Calculated properties

## dicobalt carbide (No. 58), -0.75% uniaxial strain along [100]
r2SCAN meta-GGA results
unit-cell edge length a: 4.290 angstrom
unit-cell edge length b: 4.341 angstrom
c lattice constant: 2.865 angstrom
calculated density: 8.082 g cm⁻³
average nearest-neighbor distance: 1.882 angstrom
shortest bond length from Co to its first coordination sphere: 1.882 angstrom
measured: Co2C (Pnnm): a = 4.371, b = 4.447, c = 2.897 Å (diffraction, on the paper's own axes); unstrained Co2C (Pnnm): density = 7.651 g/cm³ (X-ray)

## C2F6Hg2O6S2 (No. 2), at 6 GPa
HSE06+D3(BJ) results
lowest q = 0 optical phonon frequency ν_opt (minus sign if imaginary): 35.94 cm⁻¹

## Mg3HfCo8 (P3m1)
vdW-DF results
electronic density of states near the Fermi level (within about 0.4 eV): 1.157 states/eV per atom
spin polarization near the Fermi level: -41.80 %
maximum site-projected spin moment: 1.200 μ_B

## elemental phosphorus (No. 221), at 5 GPa
HSE06+D3(BJ) results
electronic density of states near the Fermi level (within about 0.2 eV): 0.240 states/eV per atom
mean carrier speed at the Fermi energy: 19.05 10⁵ m/s

## C7H6N4O (No. 2)
DFT-LDA results
remark: doubtful
m_e*: 5.58 m_0

## lanthanum aluminium oxide (No. 11)
DFT (PBEsol) results
G_VRH: 59.73 GPa
VRH Young's modulus: 154.6 GPa
Poisson's ratio ν_H in the Hill approximation: 0.294
polycrystalline P-wave velocity: 6.323 km s⁻¹
transverse acoustic velocity v_T in polycrystalline form: 3.416 km s⁻¹

## ScAlCl6, freestanding sheet, +0.75% biaxial strain in its plane
DFT-LDA results
ionization energy: 8.2 eV

## RbAgHgSe2 (I-4m2), on the lattice of RbAgHgTe2
HSE06 hybrid DFT results
theoretical minimum vertical band gap: 0.820 eV

## arsenic dioxide (No. 15)
DFT (PBEsol) results
ε_s: 29

## Sr2CaMgCl8 (Cmmm), +2% biaxial strain in the (100) plane
HSE06+BSE results
E_B of the lowest-lying direct exciton: 1.047 eV
RI at 589 nm (incl. excitons): 1.796

## AgCd2AlSe4 (Cm)
HSEsol results
theoretical bandgap: 1.1 eV

## Ru3Ni2Co2 (No. 12)
MACE-MPA-0 (machine-learned potential) results
ΔH_f: 0.1 eV/atom

## OsNi4 (No. 71)
PET-OMat-S (machine-learned potential) results
lowest q = 0 optical phonon frequency ν_opt (minus sign if imaginary): 97.82 cm⁻¹

## Li2YScS4 (No. 10), on the lattice of Li2YScSe4
HSE06 hybrid DFT results
theoretical bandgap: 3.0 eV

## Mn2PtIn (No. 216), on the lattice of Mn2CoIn
DFT-LDA results
theoretical bandgap: 0.0 eV

## Fe2Pt5Ni3 (No. 12), +1% uniaxial strain along [010]
DFT (PBEsol) results
maximum first-shell bond length around nickel: 2.766 angstrom
avg. transverse strain ε_T: -0.382 %

## La2Hg6SiGe (No. 38)
HSE06 hybrid DFT results
theoretical bandgap: 0.0 eV

## La3Pd4Cu4 (No. 71)
SevenNet-0 (machine-learned potential) results
bulk modulus K: 85 GPa

## Ca4NiO6 (R-3c)
r2SCAN meta-GGA results
remark: doubtful
harmonic average of the effective mass of holes over crystal directions: 3.085 m_0

## Li3NbS3Se (No. 160)
HSE06 hybrid DFT results
ΔH_f: -1.2 eV/atom

## YLu2Sc3Pd6 (No. 71), +0.5% uniaxial strain along [001]
HISS results
electronic density of states near the Fermi level (within about 0.4 eV): 0.475 states/eV per atom

## InAl4P4N (No. 44)
r2SCAN meta-GGA results
ΔH_f: -0.6 eV/atom

## C5H4N2O2 (P21/m)
r²SCAN+D3(BJ)-ATM results
remark: doubtful
m_e*: 3.03 m_0

## Nb2MoO8 (Cmm2), on the lattice of V2MoO8
PBEsol+U results
remark: doubtful
harmonic average of the effective mass of holes over crystal directions: 2.078 m_0

## 21H-carborundum (No. 156)
GFN1-xTB (tight binding) results
theoretical minimum vertical band gap: 2.781 eV
measured: SiC (cubic, F-43m): smallest direct gap = 6.0 eV (300 K)

## SrMg2NiF8 (No. 10), spins parallel
LDA+U results
maximum site-projected spin moment: 1.812 μ_B

## CaCo7O12 (No. 204)
PET-OMat-S (machine-learned potential) results
remark: not the ground state
lowest q = 0 optical phonon frequency ν_opt (minus sign if imaginary): 120.1 cm⁻¹

## Hf2IrGe2 (No. 127), on the lattice of Ta2IrGe2
DFT (PBEsol) results
theoretical bandgap: 0.0 eV

## La5Cd2Sn (I4/mcm), -3.6% biaxial strain in the (001) plane
PET-OMat-S (machine-learned potential) results
V/N: 33 A^3/atom

## SbInO3 (No. 62)
HSE06+BSE results
optical reflectivity at a wavelength of 589 nm: 19.29 %
589 nm refractive index: 2.567

## Mg4Ni3In (No. 123)
DFT-LDA results
theoretical bandgap: 0.0 eV

## GeHfO3 (No. 99)
r2SCAN meta-GGA results
theoretical minimum vertical band gap: 2.723 eV